Simulation summary

Calculations on ordered CdS0.5Se0.25Te0.25 (P3m1) with PBEsol yield a lattice constant a of 4.271 Å, a lattice constant c of 13.98 Å, a volumetric mass density of 5.414 g/cc, an average nearest-neighbour interatomic distance of 2.580 Å, a shortest Cd nearest-neighbour distance of 2.524 Å and a maximum distance from Cd to its first-shell neighbors of 2.808 Å. With PET-OMat-S (machine-learned potential), we obtain for In2Ga2PSb3 (P-4m2) a heat of formation of -0.13 eV/atom. Calculations on Cr3FeS4 (I-42m) (in the unit cell of Cu3FeS4) with HSE06 yield a magnetization M of 1.75 μ_B/atom. With HSE06, we obtain for Ni3Sb2 (Ibam) a theoretical bandgap energy of 0.00 eV. Calculations on ordered Al0.5Ga1.5Si2O7 (P1) with r²SCAN yield a theoretical bandgap energy of 4.90 eV. With LDA, we obtain for Co5Cu3 (R-3m) (remark: doubtful: it includes the strain energy of another functional's geometry) a heat of formation of 0.15 eV/atom. When unstrained CaH2 (Pnma) is measured, the volume is 11.98 Å³/atom (diffraction). With BLYP+D3, we obtain for CaH2 (calcium hydride) (Fm-3m) ((001) in-plane biaxial strain of -0.5%) a mean atomic volume of 13.0 A^3/atom. Calculations on Bi2RuFeO6 (C2/m) with HSE06 yield a theoretical bandgap energy of 0.00 eV.